DFT results

Compound; Symmetry; Case; observed; Functional; Remark; Calculated band gap [eV]
Ga2Se2Te; No. 109; ε_[001] = -2%, uniaxial; -; HSE06; -; 2.63
YScInN3; No. 44; -1% (001) biaxial strain; -; PBEsol; -; 1.05
SrWO4; I41/a; on the lattice of BaWO4; -; DD-r²SCANH+SOC; -; 7.84
ordered HgS0.2Se0.6Te0.2; No. 44; -; -; AM05; -; 0.00
NaGaAs; C2/m; -; -; r2SCAN; -; 0.45
Re4CoNiSn6; No. 71; -; -; HSE03; -; 0.00
SnZr3SSe7; No. 156; -; -; rVV10; -; 0.32
BaLaV2O5; No. 123; -; -; PBEsol+DMFT; -; 0.00
W2CrSe4Te2; P3m1; -3.6% uniaxial strain along [0001]; -; GW (G0W0@HSE06); "not the ground state; doubtful: the differences between the cells may be largely numerical noise or rounding"; 0.96
Sr2LuPO6; No. 225; Fm-3m starting geometry; -; LDA; -; 4.95
SrCuO6I; No. 149; -; -; HISS; -; 3.47
SnNi3Ge2; No. 191; -; -; HSE06; -; 0.00
Zr2AlIn; Pmmm; -; -; HISS; -; 0.00
Pt3Zn; No. 187; -; -; HSEsol; -; 0.00
TlNbO4; No. 30; keeping the InNbO4 lattice; -; DD-RSH-CAM; -; 4.55
K2ThCu2S4; No. 12; at p = 4.5 GPa; K2ThCu2S4 (C2/m) at ambient pressure: band gap 2.17 eV (optical measurement); HSE06; -; 1.88
BaSb; No. 12; -; -; SG4; -; 0.00
cristobalite-type AlPO4; No. 82; -3% biaxial strain parallel to (001), zero out-of-plane strain; unstrained AlPO4 (phase not stated): optical gap 8.1 eV; PBEsol; -; 5.92
cubic MgZrF6; -; -; -; evGW@r²SCAN; -; 12.73
BaPdZn2Si; No. 107; +4.5% shear deformation between [110] and [001]; -; HISS; -; 0.00
ScCo2Sn; Fm-3m; at 20 GPa; -; HSE06; -; 0.00
CdSiN2; No. 166; -; -; r²SCAN+rVV10; -; 0.00
ordered In0.5Ga0.5S0.5Se0.5; No. 156; -0.75% (0001) biaxial strain; -; CAM-B3LYP; -; 4.04
RuPt2RhAl2; No. 115; -; -; LDA; -; 0.00